DFT results

| Compound | Symmetry | Functional | Result | expt. |
|---|---|---|---|---|
| SnAg2BaS4 | I222, #23 | vdW-DF-cx | lattice parameter a 6.813 Å; b lattice parameter 7.136 Å; c-axis length 8.021 Å | a = 6.885, b = 7.122, c = 8.136 Å (single crystal, single-crystal X-ray diffraction, on the paper's own axes) |
| demicheleite-(I) (BiSI) | Pnma | BEEF-vdW | lattice parameter a 9.024 Å; b lattice parameter 4.245 Å; c-axis length 11.168 Å | a = 8.46, b = 4.14, c = 10.15 Å (diffraction, on the paper's own axes) |
| type-a CuKF3 | - | PBE+D3 | lattice parameter a 5.871 Å; c-axis length 7.903 Å | a = 5.828, c = 7.822 Å (tetragonal distorted perovskite, 78 K) |
| InNaTe2 | I4/mcm, #140 | HSEsol | lattice parameter a 8.232 Å; c-axis length 7.147 Å | a = 8.33, c = 7.27 Å (diffraction) |